Calculated properties

At the PET-OMat-S+D3(BJ) (machine-learned potential) level, NaScTe2 [I4/mcm] shows a formation enthalpy of -0.99 eV/atom.
At the revTPSS level, Li2MnO2 [P-3m1] shows a maximum site-projected spin moment of 4.407 Bohr magnetons.
At the DFT (LDA) level, TiO2-B shows a minimum distance from Ti to any other atom of 1.754 angstrom.
At the rev-vdW-DF2 level, H12CuSnN2O6 [P-1] (under biaxial strain of -1.5% in the (100) plane) (remark: doubtful) shows a direction-averaged hole mass mh (harmonic mean) of 2.921 m_0.
According to DFT (PBEsol), a 2D sheet of NbSe2 has a DOS near EF (about ±0.2 eV) of 0.901 states/eV per atom.
According to DFT (PBEsol), FeCoO2 [P3m1] (-0.75% uniaxial strain along [0001]) (remark: doubtful) has a mean transverse strain ε_trans of 0.254 %.
According to DFT (LDA), In3Ga2Sb5 [R3m] (remark: doubtful) has a DOS near EF (about ±0.2 eV) of 0.027 states/eV per atom.
According to LAK, NaFeSn2O6 [C2/c] (under biaxial strain of -0.8% in the (001) plane) (remark: not the ground state) has a calculated band gap of 1.93 eV.
At the DFT (PBE) level, MgZn4O5 [Cm] ((100) in-plane biaxial strain of +2%, no out-of-plane cell relaxation) shows a calculated minimum direct band gap of 0.988 eV. As measured, Zn0.8Mg0.2O (alloy, Fm-3m) has a smallest direct gap of 4.73 eV (film, abstract says band gap).
According to DFT (LDA), TaNbO5 [Pm] (+1% uniaxial deformation along [001]) (remark: doubtful) has a calculated minimum direct band gap of 2.734 eV.
According to DFT (LDA), Hf3Zr3C2N2 [Pm] (under biaxial strain of -0.8% in the (010) plane) has a lattice constant a of 5.573 angstrom, a unit-cell edge length b of 3.245 angstrom, a lattice parameter c of 7.928 angstrom, a mass per unit volume of 10.29 g cm⁻³, a mean nearest-neighbour distance of 2.219 angstrom and a minimum distance from N to its nearest neighbors of 2.183 angstrom.
According to DFT (LDA), InBP2 [R3m] (under biaxial strain of +2% in the (0001) plane) has an E(ε) − E(0) of 6.088 meV per atom and a mean in-plane stress σ∥ (positive = tensile) of 2.892 GPa.
At the Tersoff (force field) level, wurtzite SiGe (under biaxial strain of -0.8% in the (0001) plane) shows an E(ε) − E(0) of 1.637 meV per atom and a mean in-plane stress σ∥ (positive = tensile) of -1.603 GPa.
According to DFT (r2SCAN), Ga3InO6 [Cm] has a calculated minimum direct band gap of 2.478 eV. In experiments on In0.5Ga1.5O3 (alloy, monoclinic beta-Ga2O3 type (dominant), C2/m), the band gap is 4.55 eV (film).
At the DFT (LDA) level, InGaSb2 [P3m1] (-3% biaxial strain in the (0001) plane) shows an E(ε) − E(0) of 19.70 meV per atom and a mean in-plane stress σ∥ (positive = tensile) of -3.606 GPa.
According to DFT (LDA), B2 GdRh (at 4 GPa) (remark: doubtful) has a DOS near EF (about ±0.2 eV) of 0.641 states/eV per atom and a ⟨vF⟩ of 4.236 10⁵ m/s.
According to optB88-vdW, Ti3Mn3InSb [Amm2] ((001) in-plane biaxial strain of +2.4%, no out-of-plane cell relaxation) (remark: doubtful) has a calculated band gap of 0.00 eV.
At the DFT (r2SCAN) level, TaGeSi [Fdd2] (+1% uniaxial deformation along [100]) shows a lattice constant a of 4.914 angstrom, a unit-cell edge length b of 8.681 angstrom, a lattice parameter c of 8.714 angstrom, a mass per unit volume of 10.07 g cm⁻³, a mean nearest-neighbour distance of 2.568 angstrom and a minimum distance from Si to its nearest neighbors of 2.537 angstrom.
According to DFT (r2SCAN), Ag3CuNi2Sn2 [Pm] has a DOS near EF (about ±0.2 eV) of 0.407 states/eV per atom.
According to PET-OMat-S (machine-learned potential), NbCoAl2 [P4/mmm] has a K0 of 156 GPa.
At the revPBE+D3(BJ) level, HgZnSTe [R3m] (at 8 GPa) shows a cell volume per atom of 23.7 Å³ per atom.
According to DFT (PBE), LuY2Ni3Sb3 [P3m1] (+1% uniaxial strain along [11-20]) (remark: doubtful: the gap is so narrow that the bands may be inverted) has an electron band mass of 0.78 m_0.
At the PBE+D3(BJ) level, CuScCl4 [P2/m] (constrained to the CuInCl4 lattice) shows a mean nearest-neighbour distance of 2.495 angstrom and an average distance from the Sc site to its 6 nearest neighbors of 2.511 angstrom.
At the DFT (r2SCAN) level, Pb2Zn2Se2TeS [P3m1] shows a cell volume per atom of 30.4 Å³ per atom.
At the DFT (PBE) level, ScAlN2 [P-3m1] (under +3.6% shear between [1-100] and [0001]) shows a calculated band gap of 0.26 eV.
According to DFT (PBE), LiBiO3 [C2/c] (remark: doubtful) has a direction-averaged hole mass mh (harmonic mean) of 2.953 m_0.
At the DFT (r2SCAN) level, Zn3SSe2 [P3m1] shows a calculated minimum direct band gap of 1.796 eV.
At the DFT (PBE) level, HfTaGe2Si2 [C2] shows a formation enthalpy of -0.38 eV/atom.
At the WC level, Zn2PbSb [Pm] shows a DOS near EF (about ±0.2 eV) of 0.404 states/eV per atom and a ⟨vF⟩ of 9.362 10⁵ m/s.
According to PET-OMat-S+D3(BJ) (machine-learned potential), a sheet of WMoS4 (remark: without LO-TO splitting) has a maximum zone-center phonon frequency (no LO-TO splitting) of 455 1/cm.
At the DFT (PBEsol) level, MgSb2 [P2_1/m] shows a minimum distance from Mg to any other atom of 2.921 angstrom.
According to DFT (PBE), cubic SnTe has a polycrystalline P-wave velocity of 3.525 km s⁻¹, a polycrystalline transverse sound velocity of 2.105 km s⁻¹ and a Debye temperature from elastic constants of 216.4 K. When it is measured, the longitudinal speed of sound is 3005 m/s, or 3.005 km/s, the transverse speed of sound is 1838 m/s, or 1.838 km/s and the Debye temperature is 150 K (rock salt, 300 K).